Calculated properties

Within HSE06@PBE, the orthorhombic Ge2N2O(010) surface in Cmc21 (5.8-Å-thick slab) is found to have a theoretical direct gap Eg,dir of 2.715 eV. the trigonal Cu2InScO4(11-20) surface in P-3m1 (8.1-Å-thick slab) was studied in r2SCAN, where its theoretical direct gap Eg,dir equals 0.795 eV. A 2D form of monoclinic W3MoS6Se2 in Cm (N = 2 layers) was studied in PBE+D3(BJ), where its theoretical direct gap Eg,dir equals 1.298 eV. The (110) surface of GeSiO4 in C2221 (5.0 Å film) was studied in PBE0@PBE, where its theoretical direct gap Eg,dir equals 7.225 eV. Within HSEsol, a (001) surface slab of scandium(III) nitride (thickness ~9 Å, Al replacing the outermost Sc atoms) is found to have a theoretical direct gap Eg,dir of 1.507 eV. Within PBE0@PBE, the rhombohedral GaAlPSb(11-20) surface in R3m (8.2-Å-thick slab) is found to have a theoretical direct gap Eg,dir of 2.388 eV. The (100) surface of Sc2Se2Te in I-4m2 (8.2 Å film) was studied in PBE, where its theoretical direct gap Eg,dir equals 0.296 eV. the orthorhombic GeSc2Se2Te2(100) surface in Imm2 (8.5-Å-thick slab) was studied in HSE06, where its theoretical direct gap Eg,dir equals 1.122 eV. Within B3LYP, the monoclinic Y2Sc3AlN6(010) surface in C2/m (9.7-Å-thick slab) is found to have a theoretical direct gap Eg,dir of 1.959 eV. The (010) surface of Ta2O5 in Pmmn (6.6 Å film) was studied in revTPSS, where its theoretical direct gap Eg,dir equals 2.968 eV. Experiment gives bulk Ta2O5 (Amm2) a band gap of 4.0 eV (powder, diffuse reflectance). the orthorhombic calcium dibromide(001) surface (4.3-Å-thick slab) was studied in PBEsol, where its theoretical direct gap Eg,dir equals 4.828 eV. Within HSE06@PBE, r-BN in R3m is found to have a theoretical direct gap Eg,dir of 6.124 eV. Experimentally, BN (hexagonal (h-BN), P63/mmc) has a smallest direct gap of 6.4 eV (film, 300 K, photocurrent spectroscopy). Within PBEsol, hexagonal zinc monosulfide is found to have a theoretical direct gap Eg,dir of 2.163 eV. As measured, it has a band gap of 3.87 eV. the beta-gallium sesquiselenide(010) surface (17.5-Å-thick slab) was studied in HSE06@PBE, where its theoretical direct gap Eg,dir equals 2.155 eV. Experiment gives bulk Ga2Se3 (β, Cc) a band gap of 1.98 eV (300 K, electrical). Within LDA, rhombohedral YScCl6 in R3 is found to have a theoretical direct gap Eg,dir of 3.933 eV. The (100) surface of Na3BiO4 in I-42m (13.1 Å film) was studied in LDA, where its theoretical direct gap Eg,dir equals 0.726 eV. Experiment gives bulk Na3BiO4 (monoclinic, P2/c) a band gap of 2.61 eV (powder).